LDA run on Zr₄TaN₄ (#87) finished: electronic density of states near the Fermi level (within about 0.2 eV) = 0.328 states/eV per atom
PBEsol run on Mn3N2 (I4/mmm), -3% uniaxial strain along [001] (remark: not the ground state) finished: ⟨ε_⊥⟩ = 1.191 %
MACE-MPA-0 (machine-learned potential) run on Sc₆CSb (#148) (remark: doubtful) finished: volume per atom = 21 Å3/atom
SCAN+rVV10 run on Sn₇SiC₄ (#156) finished: volume per atom = 21 Å3/atom
PET-OMat-S (machine-learned potential) run on ScCoF₆ (#148) finished: B_0 = 25 GPa
HSE06+D3 run on C₁₄H₁₄Cl₂N₂O₄Pt (#15), pressure: 6 GPa finished: volume per atom = 9 Å3/atom; vs measured: C14H14Cl2N2O4Pt (C2/c) at ambient pressure: volume 10.99 Å³/atom (150 K, diffraction)
optPBE-vdW run on RuNi₃Ag₃Al (#160) finished: magnetic moment per atom = 0.2 μB/atom
PBEsol run on Mn₃CoGa₄ (#123), biaxially strained by -1% in the (110) plane finished: electronic density of states near the Fermi level (within about 0.2 eV) = 0.434 states/eV per atom, spin polarization around the Fermi energy = -21.91 %, largest local magnetic moment (spin contribution) = 2.351 μ_B, elastic strain energy = 1.913 meV/atom, ⟨σ_∥⟩ (tension positive) = -2.369 GPa
r2SCAN+rVV10 run on SnGe₃Se₃Te (#6), sheared by +1.12% between the [010] and [100] axes finished: calculated band-gap energy = 0.7 eV
PBEsol run on Fe₂Co₂Al₇ (#12) finished: volume per atom = 13 Å3/atom
HSE06 run on AgCdAlTe₃ (#8), biaxially strained by +0.8% in the (001) plane finished: largest Cd–ligand distance in the first coordination shell = 2.882 Å, lattice strain perpendicular to the (001) planes = -0.860 %
MS2 run on LiSr2AgP2 (Pmmn) (remark: doubtful: it includes the strain energy of another functional's geometry) finished: relative energy vs. P6̄m2 ordering = -3.361 meV/atom
r2SCAN run on YbNi2Ge2 (I4/mmm), +1.5% uniaxial strain along [001] finished: ⟨ε_⊥⟩ = -0.496 %
r2SCAN run on AgCa2GaTe4 (I-42m) (remark: doubtful: it includes the strain energy of another functional's geometry) finished: formation energy = -0.9 eV per atom
BLYP run on Cs2OsCl2Br4 (I4/mmm) finished: electronic density of states near the Fermi level (within about 0.2 eV) = 0.695 states/eV per atom, spin polarization around the Fermi energy = -99.89 %, largest local magnetic moment (spin contribution) = 1.325 μ_B
PBEsol run on CdLaAu₂Zn₂ (#164) (remark: doubtful: it relaxed to a cell whose proportions differ from the given one's by over 8%) finished: B_0 = 92 GPa